A free-standing 2D crystal of GeSnS2Se2 was studied in PET-OMAD-S (machine-learned potential) (remark: without LO-TO splitting), where its top optical phonon equals 340 cm-1. Pd2Fe3 (#139) was studied in SevenNet-0 (machine-learned potential) (remark: without LO-TO splitting), where its top optical phonon equals 351 cm-1. Measurements on unstrained Si (4-layer polytype, P63/mmc) find a highest zone-centre phonon of 516 cm⁻¹ (powder, Raman at room temperature). hexagonal diamond Si (#194) (biaxially strained by -1.5% in the (0001) plane) was studied in modified Tersoff (force field) (remark: without LO-TO splitting), where its top optical phonon equals 633 cm-1. Measurements on unstrained CuAlO2 (delafossite, R-3m) find a highest zone-centre phonon of 767 cm⁻¹ (powder, Raman spectroscopy). 2H-CuAlO2 (P63/mmc) (-3.6% biaxial strain in the (0001) plane, other dimensions held) was studied in GGA-PBE (remark: without LO-TO splitting), where its top optical phonon equals 871 cm-1. Within MACE-MPA-0+D3(BJ) (machine-learned potential), CdZnIn4O8 (#216) (remark: without LO-TO splitting) is found to have a top optical phonon of 613 cm-1. Within PET-OMat-S (machine-learned potential), cubic Laves phase ScAl2 (biaxially strained by +3% in the (001) plane) (remark: without LO-TO splitting) is found to have a top optical phonon of 428 cm-1. Within PET-MAD-S 1.6 (machine-learned potential), CsKCa2Sb2 (#47) (remark: without LO-TO splitting) is found to have a top optical phonon of 180 cm-1. In experiments on Sn (I41/amd), the highest zone-centre phonon is 132.5 cm⁻¹ (β-Sn, Γ5 mode, neutron scattering). β-Sn (#141) was studied in GGA-PBEsol (remark: without LO-TO splitting), where its top optical phonon equals 139 cm-1. Within GGA-PBEsol, NbMo2 (#164) (biaxially strained by +3.6% in the (0001) plane) (remark: without LO-TO splitting) is found to have a top optical phonon of 216 cm-1. In experiments on CsI (Pm-3m), the highest zone-centre phonon is 63.71 cm⁻¹ (measured phonon dispersion). Within GGA-PBE, CsCl-type CsI (Pm-3m) (remark: without LO-TO splitting) is found to have a top optical phonon of 46 cm-1. Within GGA-PBEsol, Ga3Al3As5Sb (P3m1) (+2% biaxial strain in the (0001) plane) (remark: without LO-TO splitting) is found to have a top optical phonon of 363 cm-1. Within PET-OMat-S (machine-learned potential), ScInN2 (P-6m2) (remark: without LO-TO splitting) is found to have a top optical phonon of 529 cm-1. A free-standing 2D crystal of InBiPBr (biaxial strain ε∥ = +1%) was studied in GGA-PBEsol (remark: without LO-TO splitting), where its top optical phonon equals 248 cm-1. Ni3Sb (#194) (biaxially strained by +1.5% in the (0001) plane) was studied in GGA-PBEsol (remark: without LO-TO splitting), where its top optical phonon equals 270 cm-1. Al6PAs2Sb3 (#156) (biaxially strained by +0.75% in the (0001) plane) was studied in PET-OMat-S (machine-learned potential) (remark: without LO-TO splitting), where its top optical phonon equals 416 cm-1. Within PET-MAD-S 1.6 (machine-learned potential), InGaPSb (P3m1) (+1% biaxial strain in the (0001) plane) (remark: without LO-TO splitting) is found to have a top optical phonon of 304 cm-1. TiTaN2 (#156) was studied in SevenNet-l3i5 (machine-learned potential) (remark: without LO-TO splitting), where its top optical phonon equals 519 cm-1. PbZrBr6 (#149) was studied in r²SCAN+D3(BJ) (remark: without LO-TO splitting), where its top optical phonon equals 215 cm-1. Within GGA-PBEsol, NiTiSb (F-43m) (on the lattice of NiMnSb) (remark: without LO-TO splitting) is found to have a top optical phonon of 241 cm-1. Within PET-OMAD-S (machine-learned potential), TaSi7C8 (#156) (remark: without LO-TO splitting) is found to have a top optical phonon of 887 cm-1. Within EAM (force field), L12 Au3Cu (biaxially strained by +1.5% in the (001) plane) (remark: without LO-TO splitting) is found to have a top optical phonon of 155 cm-1. Within PET-MAD-S 1.6+D3(BJ) (machine-learned potential), Al4PAs2Sb (#8) (fixed Ga4PAs2Sb cell) (remark: without LO-TO splitting) is found to have a top optical phonon of 421 cm-1. Within GFN1-xTB (tight binding), a free-standing 2D crystal of ZrTiSe4 (remark: without LO-TO splitting) is found to have a top optical phonon of 240 cm-1. BaAlSi (#187) was studied in GGA-PBEsol (remark: without LO-TO splitting), where its top optical phonon equals 417 cm-1.